Rb2Au2SeTe in Amm2
functional: hybrid DFT (HSE06)
volume per atom: 37.5 Å^3/atom

eta-manganese(II) nitride
functional: DFT (r2SCAN)
remark: not the ground state
density of states within about 0.4 eV of the Fermi energy: 0.443 states/eV per atom
near-EF spin polarization: 9.23 %
largest atomic spin magnetic moment: 3.364 μB
experiment: ordered moment 3.4 μB (for Mn, 11 K, neutron powder diffraction)

LaYNi₇ in R3m, no. 160
functional: r2SCAN+rVV10
remark: doubtful: it includes the strain energy of another functional's geometry
ΔHf: -0.29 eV atom⁻¹

Zr₁₀MnSb₅ in C2, no. 5, neutral Zr monovacancy (15-fold site), supercell of 32 atoms
functional: DFT (LDA)
density of states within about 0.4 eV of the Fermi energy: 0.929 states/eV per atom
near-EF spin polarization: -1.57 %
net μ_spin per cell: 5.415 μB
largest atomic spin magnetic moment: 3.262 μB

La₂Pt₄AlSi₃ in C222, no. 21, Pb incorporated on the Si sublattice (4-fold site), substituted fraction x = 1/9
functional: BLYP
remark: doubtful: it includes the strain energy of another functional's geometry
substitution energy E_sub: 1.30 eV

Sc₄Rh₈Zn₂CdGa in I4/mmm, no. 139
functional: DFT (PBEsol)
volume per atom: 14.9 Å^3/atom

Ag2Al in P21/m, (010) surface, 8.9 Å film
functional: r2SCAN+SOC
remark: doubtful: it includes the strain energy of another functional's geometry
surface energy γ: 1.06 J m-2

HfFeGe in P4/nmm, no. 129, (001)-oriented surface, 18.7 Å thick film
functional: DFT (r2SCAN)
average distance from each atom to its closest neighbor: 2.500 Å
film thickness t from the outermost nuclear positions: 15.73 Å
minimum interatomic distance: 2.416 Å

TiGeSe6 in P-1, Zr substituting for Ti, 1 in 4
functional: r2SCAN+D3(BJ)-ATM
calculated max. energy gap near EF: 0.511 eV
calculated gap between the highest occupied and lowest unoccupied levels: 0.511 eV

CaIrGaAl in R3m, no. 160, (112̄0)-oriented surface, 8.5 Å thick film
functional: DFT (r2SCAN)
surface energy γ: 1.34 J m-2

AuSb in Fm3̄m, no. 225, (110)-oriented surface, 6.0 Å thick film
functional: DFT (r2SCAN)
density of states within about 0.2 eV of the Fermi energy: 0.522 states/eV per atom

Pd₂Ni₂AgIn₅ in P3m1, no. 156, (112̄0)-oriented surface, 8.8 Å thick film
functional: r2SCAN+rVV10
density of states within about 0.2 eV of the Fermi energy: 0.528 states/eV per atom

ordered PbS₀.₂Te₀.₈ in R3̄m, no. 166, (112̄0)-oriented surface, 9.0 Å thick film
functional: DFT (r2SCAN)
E_vac − E_CBM: 3.62 eV

GaAl2Se3 in C2/m
functional: DFT (r2SCAN)
remark: doubtful: it includes the strain energy of another functional's geometry
ΔHf: -0.79 eV atom⁻¹

WTiC₂ in P31m, no. 157, (101̄0)-oriented surface, 5.9 Å thick film
functional: TM
density of states within about 0.2 eV of the Fermi energy: 0.668 states/eV per atom

MgCoCrS₄ in Imma, no. 74, Bi incorporated on the S sublattice (next to 2 Co, 1 Cr and 1 Mg), substituted fraction x = 1/16
functional: WC
net μ_spin per cell: 13 μB
largest atomic spin magnetic moment: 2.980 μB

Sc₂NiAl₈ in P4/mmm, no. 123
functional: DFT (r2SCAN)
density of states within about 0.4 eV of the Fermi energy: 0.303 states/eV per atom

SrCaSi in P4/nmm, no. 129
functional: DFT (r2SCAN)
unit cell dimension a: 4.932 Å
lattice parameter c: 7.746 Å
D_calc: 2.746 g/cm^3
average distance from each atom to its closest neighbor: 3.070 Å
mean separation ⟨d⟩ between silicon and its 5 closest neighbors: 3.056 Å

orthorhombic ZnGeN2 in Pna21, (010) surface, 6.4 Å film
functional: vdW-DF-cx
IP: 5.89 eV

Nb5Ru in P4/mmm, neutral Ru vacancy, 24-atom cell
functional: vdW-DF3-opt2
density of states within about 0.4 eV of the Fermi energy: 0.991 states/eV per atom

WNi₆Cu₅ in Cmmm, no. 65
functional: SevenNet-l3i5 (machine-learned potential)
ΔHf: -0.02 eV atom⁻¹

Mn₄AlGe in Pmc2₁, no. 26
functional: optB86b-vdW
density of states within about 0.4 eV of the Fermi energy: 1.023 states/eV per atom
near-EF spin polarization: -10.33 %
largest atomic spin magnetic moment: 2.524 μB

Zn₄SeTeS₂ in Cm, no. 8
functional: DFT (r2SCAN)
volume per atom: 22.3 Å^3/atom

In₅NP₄ in R3m, no. 160
functional: DFT (LDA)
remark: doubtful: it includes the strain energy of another functional's geometry
ΔHf: -0.10 eV atom⁻¹